First-principles data

crystal & symmetry & system & theory & result & measured \\
\hline
Sr2Rh3PtGa4 & P-4m2 & Zn substituting for Ga (site 2 of 3), 1 in 16 & DFT-r2SCAN & lattice constant a 4.322 Å; lattice constant c 10.20 Å; mean distance from the doped site to its 4 nearest neighbours 2.532 Å; change in volume per atom -0.091 % & - \\
Ga₄Al₂P₃As₃ & Pm, #6 & - & DFT-r2SCAN & lattice constant a 6.814 Å; lattice constant b 3.934 Å; lattice constant c 9.642 Å & - \\
L12 FePd₃ & - & aluminum substituting for iron (AlFe), 12.5% Al-doped & DFT-PBEsol & lattice constant a 3.829 Å; mean distance from the doped site to its 12 nearest neighbours 2.718 Å; change in volume per atom 0.112 % & - \\
indium gallium aluminum nitride InGa₃Al₂N₆ & R3, #146 & - & DFT-r2SCAN & lattice constant a 5.579 Å; lattice constant c 15.60 Å; density 5.473 g/cm³; mean distance to the nearest neighbour 1.928 Å; mean distance from Al to its 4 nearest neighbours 1.893 Å & - \\
lanthanum rhodium silicide LaRhSi₂ & P2₁/m, #11 & - & DFT-r2SCAN & lattice constant a 4.519 Å; lattice constant b 4.128 Å; lattice constant c 8.376 Å; density 6.464 g/cm³; mean distance to the nearest neighbour 2.571 Å; β of the conventional cell 101.5 ° & - \\
indium tin sulfide In₂SnS₅ & P1, #1 & selenium substituting for sulfur (SeS) (site 2 of 5), 1 out of 20 & DFT-HSE06 & lattice constant a 6.399 Å; lattice constant b 6.540 Å; lattice constant c 6.886 Å; mean distance from the doped site to its 2 nearest neighbours 2.536 Å; change in volume per atom 0.561 % & - \\
cadmium mercury zinc sulfide CdHg₂Zn₃S₆ & P3m1, #156 & bismuth substituting for zinc (BiZn) (site 1 of 3), 1 out of 12 & DFT-r2SCAN & lattice constant a 4.005 Å; lattice constant c 20.04 Å; mean distance from the doped site to its 4 nearest neighbours 2.693 Å; change in volume per atom 2.931 % & - \\
dizirconium silicide & I4/mcm, #140 & lanthanum substituting for zirconium (LaZr), 1 out of 16 & DFT-r2SCAN & lattice constant a 6.675 Å; lattice constant c 5.354 Å; mean distance from the doped site to its 15 nearest neighbours 3.292 Å; change in volume per atom 2.439 % & - \\
CsRbAuP & Ama2 & - & DFT-r2SCAN & lattice constant a 6.596 Å; lattice constant b 7.626 Å; lattice constant c 10.63 Å & - \\
lithium tin bromide LiSnBr₃ & P1̄, #2 & sulfur substituting for bromine (SBr) (next to 1 Li), 1 out of 18 & DFT-r2SCAN & lattice constant a 4.453 Å; lattice constant b 6.920 Å; lattice constant c 10.05 Å; change in volume per atom -3.677 % & - \\
D019 WIr3 & P63/mmc & V substituting for W, 1 in 6 & DFT-PBEsol & lattice constant a 5.475 Å; lattice constant c 4.372 Å; mean distance from the doped site to its 12 nearest neighbours 2.709 Å; change in volume per atom -0.738 % & - \\
MoSi2-type Ti₂Pd & - & indium substituting for titanium (InTi), 1 out of 18 & DFT-r2SCAN & lattice constant a 3.093 Å; lattice constant c 10.09 Å; mean distance from the doped site to its 14 nearest neighbours 2.985 Å; change in volume per atom 1.014 % & - \\
ordered Hf₀.₇₅Zr₀.₂₅S₁.₇₅Te₀.₂₅ & P3m1, #156 & yttrium substituting for zirconium (YZr), 1 out of 4 & r2SCAN+D3(BJ) & lattice constant a 3.680 Å; lattice constant c 24.15 Å; mean distance from the doped site to its 3 nearest neighbours 2.610 Å; change in volume per atom 0.916 % & - \\
EuCd₁₁ intermetallic & I4₁/amd, #141 & - & DFT-PBEsol & lattice constant a 11.79 Å; lattice constant c 7.599 Å & - \\
CaIn₂ intermetallic & P6₃/mmc, #194 & - & DFT-r2SCAN & lattice constant a 4.904 Å; lattice constant c 7.811 Å & a = 4.9, c = 7.75 Å (CaIn2 type) \\
Pb2ScTaO6 & Pmm2 & Cl substituting for O (site 3 of 5), 8.33% Cl & DFT-r2SCAN & lattice constant a 4.017 Å; lattice constant b 7.974 Å; lattice constant c 4.819 Å; mean distance from the doped site to its 2 nearest neighbours 2.737 Å; change in volume per atom 11.75 % & - \\
Pt₃Cu₂Al₃ intermetallic & P4mm, #99 & gold substituting for copper (AuCu) (next to 8 Al and 4 Pt), 1 out of 8 & DFT-r2SCAN & lattice constant a 3.947 Å; lattice constant c 7.442 Å; mean distance from the doped site to its 12 nearest neighbours 2.815 Å; change in volume per atom 1.454 % & - \\
strontium aluminum niobate & Fm3̄m, #225 & mercury substituting for aluminum (HgAl), 1 out of 4 & DFT-r2SCAN & lattice constant a 7.902 Å; mean distance from the doped site to its 6 nearest neighbours 2.136 Å; change in volume per atom 4.497 % & - \\
PtAuAg₂ intermetallic & Pmm2, #25 & nickel substituting for silver (NiAg) (next to 6 Ag, 4 Au and 2 Pt), 1 out of 16 & DFT-r2SCAN & lattice constant a 2.815 Å; lattice constant b 4.106 Å; lattice constant c 5.715 Å; mean distance from the doped site to its 12 nearest neighbours 2.814 Å; change in volume per atom -1.131 % & - \\
ordered Ga₀.₇₅Al₀.₂₅P₀.₅As₀.₅ & Pm, #6 & - & DFT-r2SCAN & lattice constant a 5.553 Å; lattice constant b 3.935 Å; lattice constant c 7.875 Å & - \\
niobium fluoride Nb₂F₅ & Im3̄m, #229 & - & DFT-r2SCAN & lattice constant a 8.197 Å & a = 8.19 Å (diffraction) \\
rubidium silver telluride RbAg₃Te₂ & P3̄m1, #164 & - & DFT-HSE06 & lattice constant a 6.101 Å; lattice constant c 7.151 Å & - \\
Bi2OS2 & Ibam & - & DFT-PBEsol & lattice constant a 6.837 Å; lattice constant b 10.98 Å; lattice constant c 5.655 Å & - \\
CsScS2 & R3m & - & DFT-HSE06 & lattice constant a 3.871 Å; lattice constant c 23.96 Å; density 3.878 g/cm³; mean distance to the nearest neighbour 2.822 Å; shortest distance between two atoms 2.627 Å & - \\